Computed values

Zr5Ni4Al in P4/m, tetragonal, -0.8% uniaxial strain along [110] by MACE-MPA-0 (machine-learned potential) -> mean atomic volume 17.2 Å³/atom
Sn5Ge4Si3 in P3m1 by DFT (PBEsol) -> mean atomic volume 26.6 Å³/atom
ordered YAs0.5Sb0.5 in P3m1, trigonal, at 3 GPa by r2SCAN meta-GGA -> mean atomic volume 26.6 Å³/atom
Sc4PtAg2Ga in R-3m, rhombohedral by r2SCAN meta-GGA -> mean atomic volume 19.0 Å³/atom
VMnFeGa in F-43m, cubic, +1.2% uniaxial strain along [111] by PET-OMat-S (machine-learned potential) -> mean atomic volume 12.1 Å³/atom
LaMn2GeSi in I4mm, tetragonal by DFT (PBEsol) -> mean atomic volume 16.9 Å³/atom
NaLa2TlS4 in P2/m, monoclinic by DFT (PBEsol) -> mean atomic volume 26.8 Å³/atom
ZnPd2In in Fm-3m by HSE06 hybrid DFT -> mean atomic volume 15.9 Å³/atom
Sc3GeN in Pm-3m, cubic by DFT (PBEsol) -> mean atomic volume 16.0 Å³/atom
Hf6NiGa2 in P-62m, hexagonal, -0.5% uniaxial strain along [0001] by r2SCAN meta-GGA -> mean atomic volume 19.0 Å³/atom
C5H9NO3S in P1, triclinic, at 3 GPa by r²SCAN+D3(BJ) -> mean atomic volume 7.9 Å³/atom; vs experiment: C5H9NO3S (P1) at ambient pressure: volume 9.70 Å³/atom (298 K, diffraction)
UCoGa5 in P4/mmm by DFT-LDA -> mean atomic volume 16.0 Å³/atom; vs experiment: volume 17.24 Å³/atom (diffraction)